Crystal & Space group & System & Functional & Remark & Result & measured \\
\hline
Ge1 N8 Si5 & Pm, no. 6 & uniaxial strain ε = -1% along [010] & HSE06@PBE & - & calculated band gap E$_g$ 5.71 eV & - \\
N2 O3 Ti3 & Cmc2$_1$, no. 36 & +2.4% biaxial strain in (001), no Poisson relaxation & SCAN & - & calculated E$_g$^dir 2.206 eV & - \\
zinc-blende CdTe & F-43m & -0.75% biaxial strain in the (001) plane & r2SCAN meta-GGA & without LO-TO splitting & highest-frequency Γ mode without LO–TO splitting 139 1/cm & unstrained CdTe (F-43m): highest zone-centre phonon = 141 cm⁻¹ (Raman scattering) \\
VNbCN & P4/mmm & +1.2% biaxial strain in the (001) plane & PET-OMAD-S (machine-learned potential) & - & volume per atom 10.0 Å³ per atom & - \\
Pt5 Se4 & P2$_1$/c, no. 14 & (001)-plane biaxial strain: -1.5% & PET-OMat-S (machine-learned potential) & - & volume per atom 18.9 Å³ per atom & unstrained Pt5 Se4 (P21/c): volume = 18.35 Å³/atom (diffraction) \\
TiTaNbC3 & I4mm & - & DFT (PBEsol) & - & volume per atom 10.6 Å³ per atom & - \\
Pb5 Si3 & P3m1, no. 156 & at 2 GPa & DFT (PBE) & - & calculated band gap E$_g$ 0.00 eV & - \\
Ge4Se3Te & Pm & -1% biaxial strain in the (001) plane & r2SCAN+rVV10 & - & E(ε) − E(0) 1.587 meV per atom; average of the two in-plane principal stresses (tension taken as positive) -0.960 GPa & - \\